hafnium gold nitride (Hf3AuN) (space group Pm-3m, #221) by MS-PBEl -> electronic density of states near the Fermi level (within about 0.4 eV) 0.530 states/eV per atom
intermetallic Fe3Ni5 (space group Cmmm, #65) by HSE06 -> electronic density of states near the Fermi level (within about 0.4 eV) 0.269 states/eV per atom, spin polarization near the Fermi level -15.24 %, maximum local spin moment 3.467 μ_B
6H-SiC (space group P63mc) by WC -> calculated largest energy gap near the Fermi level 2.116 eV, calculated energy gap between occupied and unoccupied states 2.116 eV [expt.: band gap 3.02 eV (6-layer polytype, optical)]
Bi (space group P6_3/mmc, #194), point defect Bi_i (q = 0), simulation box of 32 atoms by r2SCAN -> maximum atomic displacement in the host lattice 0.456 angstrom